First-principles data

| Formula | Space group | System | Theory | Remark | Result | measured |
|---|---|---|---|---|---|---|
| Rb2MnTe2 | Ibam | -2.25% biaxial strain in the (001) plane | mBJ | - | largest local spin magnetic moment μ_spin 4.315 μ_B | - |
| olivine LiMnAsO4 | - | - | DFT-r2SCAN | not the ground state | largest local spin magnetic moment μ_spin 4.220 μ_B | - |
| CoBr2 | P-3m1, no. 164 | - | DFT-HSE06 | - | largest local spin magnetic moment μ_spin 2.685 μ_B | ordered moment 2.8 μB (hexagonal, for Co, neutron diffraction) |
| Sc4RuNi6Al6 | Im-3m, no. 229 | - | DFT-PBE | - | largest local spin magnetic moment μ_spin 0.000 μ_B | - |
| DyTlSeTe | R3m, no. 160 | - | optB86b-vdW+U | - | largest local spin magnetic moment μ_spin 4.524 μ_B | - |
| CdFe2O4 | I41/amd | +2% biaxial strain in the (001) plane, other dimensions held | DFT-PBEsol | - | largest local spin magnetic moment μ_spin 3.739 μ_B; energy relative to the unstrained structure 8.163 meV/atom; avg. in-plane stress (+ = tension) 5.842 GPa | - |
| VSn2S4Se2 | P3m1 | - | HSEsol | - | largest local spin magnetic moment μ_spin 1.235 μ_B | - |
| EuPd2PAs | P4mm, no. 99 | - | DFT-PBE | - | largest local spin magnetic moment μ_spin 6.498 μ_B | - |
| ScBi2FeO6 | R3, no. 146 | +2.25% biaxial strain in (0001), no Poisson relaxation | DFT-HSE06 | not the ground state | largest local spin magnetic moment μ_spin 3.993 μ_B | - |
| KTlCr2F6 | Fm-3m | +1% biaxial strain in the (001) plane | AM05 | - | largest local spin magnetic moment μ_spin 3.700 μ_B; energy relative to the unstrained structure 1.005 meV/atom; avg. in-plane stress (+ = tension) 1.184 GPa | - |
| Gd3Pd7BC | P63/mmc, no. 194 | - | PBE+U | - | largest local spin magnetic moment μ_spin 7.000 μ_B | - |
| ilmenite-type MnGeO3 | R-3 | -3.6% uniaxial strain along [0001], other dimensions held | revTPSS | - | largest local spin magnetic moment μ_spin 4.375 μ_B | MnGeO3 (R-3): ordered moment 4.6 μB (for Mn, at 4.2 K, by neutron diffraction, on a powder) |
| EuBi2O4Br | P4/mmm | +1.2% biaxial strain in the (001) plane | DFT-PBE | - | largest local spin magnetic moment μ_spin 6.010 μ_B; energy relative to the unstrained structure 2.947 meV/atom; avg. in-plane stress (+ = tension) 2.306 GPa | - |
| Bi2Mn2O3Se2 | I4/mmm, no. 139 | uniaxial strain ∥ [100]: +3%, transverse dimensions constant | DFT-HSE06 | not the ground state | largest local spin magnetic moment μ_spin 4.055 μ_B | - |
| Ta3Co5Si2 | P4/mbm | - | DFT-PBE | - | largest local spin magnetic moment μ_spin 0.140 μ_B | - |
| TmVO4 | I41/amd | +1% uniaxial strain along [110] | DFT-PBE | - | largest local spin magnetic moment μ_spin 1.853 μ_B; energy relative to the unstrained structure 0.246 meV/atom; longitudinal stress in uniaxial tension (+) or compression (−) 0.681 GPa | - |
| Li2FeAlO4 | Pc, no. 7 | - | PBE+U | - | largest local spin magnetic moment μ_spin 4.240 μ_B | - |
| Pd4FePt3 | I4/mmm | - | PW91 | - | largest local spin magnetic moment μ_spin 3.337 μ_B | - |
| CoCO3 | R-3c | +3% uniaxial strain along [0001] | DFT-PBE | - | largest local spin magnetic moment μ_spin 2.494 μ_B; energy relative to the unstrained structure 2.918 meV/atom; longitudinal stress in uniaxial tension (+) or compression (−) 3.294 GPa | - |
| CaP2Cr2O8 | R-3, no. 148 | - | DFT-r2SCAN | - | largest local spin magnetic moment μ_spin 3.760 μ_B | - |
| CrAu4Ag | Cmc21, no. 36 | - | DFT-PBE | - | largest local spin magnetic moment μ_spin 3.710 μ_B | - |
| Na2FeO4 | Cmcm, no. 63 | under biaxial strain of -2.4% in the (001) plane | DFT-PBEsol | - | largest local spin magnetic moment μ_spin 1.256 μ_B | - |
| Tl2VI6O18 | P-1 | - | DFT-r2SCAN | - | largest local spin magnetic moment μ_spin 0.990 μ_B | - |
| BiFe2AlO6 | R3, no. 146 | shear strain of +3.6% between the [1-100] and [0001] directions | mBJ | - | largest local spin magnetic moment μ_spin 4.038 μ_B | - |
| LiMnSn2F11 | C2/m | - | DFT-r2SCAN | - | largest local spin magnetic moment μ_spin 4.620 μ_B | - |
| MgV3Mn4O12 | R-3, no. 148 | - | DFT-r2SCAN | - | largest local spin magnetic moment μ_spin 4.210 μ_B | - |
| Rb4CdMn3F12 | Cmmm, no. 65 | - | PBE+U | - | largest local spin magnetic moment μ_spin 4.670 μ_B | - |
| LiCrIrO4 | P4322, no. 95 | - | PBE+U | - | largest local spin magnetic moment μ_spin 2.680 μ_B | - |
| K4CoSi2O7 | P-1, no. 2 | - | PBE+U | - | largest local spin magnetic moment μ_spin 2.660 μ_B | - |
| Rb2CuNiF6 | Fm-3m, no. 225 | - | DFT-r2SCAN | - | largest local spin magnetic moment μ_spin 1.680 μ_B | - |
| AgMnSi3O8 | Pc | - | DFT-r2SCAN | - | largest local spin magnetic moment μ_spin 3.730 μ_B | - |
| K4Ni7In2 | R-3m | - | DFT-PBE | - | largest local spin magnetic moment μ_spin 0.710 μ_B | - |